PBEsol run on TaNbO5 (Pmc21) finished: static dielectric constant = 15.4
optB88-vdW run on cubic O3PbZr finished: average volume per atom = 14.5 Å³/atom [measured: O3PbZr (Pbam): volume = 14.27 Å³/atom (100 K, diffraction)]
PBEsol run on ScNbO4 (I-4m2) (remark: doubtful) finished: conduction-band effective mass = 0.46 m0
PBE+D3 run on O2Si (P2_13, cubic), uniaxial [110] strain of +2.4% finished: calculated energy gap = 6.15 eV [measured: unstrained O2Si (phase not stated): band gap = 9.0 eV (300 K)]
PBEsol run on AlLa2O6Sc (P4/mcc, tetragonal) finished: ρ = 6.231 g/cc, nearest-neighbor distance averaged over all atoms = 2.041 Å, unit cell dimension a = 5.466 Å, unit cell dimension c = 7.951 Å
PBEsol run on Li2NbO6Ta (R-3, rhombohedral) finished: unit cell dimension a = 5.166 Å, unit cell dimension c = 13.73 Å, ρ = 6.025 g/cc, nearest-neighbor distance averaged over all atoms = 1.982 Å, shortest Nb–neighbor distance in the first coordination shell = 1.979 Å, largest Nb–ligand distance in the first coordination shell = 1.979 Å
PBEsol run on TaNb2WRu2 (P4mm), +0.75% biaxial strain in the (110) plane finished: calculated energy gap = 0.00 eV
r2SCAN run on BaTaO3 (Pm-3m) finished: average volume per atom = 13.8 Å³/atom
PBEsol run on GeMoSi (Cmcm, orthorhombic) (remark: doubtful) finished: electronic DOS in a window of about ±0.2 eV centered on the Fermi energy = 0.122 states/eV per atom
HSEsol run on Mg3Sb2 (P-3m1, trigonal), -2.25% biaxial strain parallel to (0001), zero out-of-plane strain finished: calculated energy gap = 0.68 eV [measured: unstrained Mg3Sb2 (α, P-3m1): band gap = 0.82 eV (298 K)]
TPSS run on HfO8Ta2Zn (P2, monoclinic) (remark: doubtful: it includes the strain energy of another functional's geometry) finished: enthalpy of formation = -2.80 eV atom⁻¹
r2SCAN+rVV10 run on FeNi2O4 (Fd-3m, cubic) (remark: doubtful) finished: calculated energy gap = 0.00 eV